compound; space group; system; functional; vacuum work function [eV]; experimental value
B6La; Pm-3m; (111)-oriented surface, 11.9 Å film; DFT (PBE); 4.08; work function 2.8 eV (single crystal, (111) face, 300 K, field-emission retarding potential)
Ge3H2Sn3; -; ultrathin sheet, with Br for the outermost H; DFT (PBEsol); 5.49; -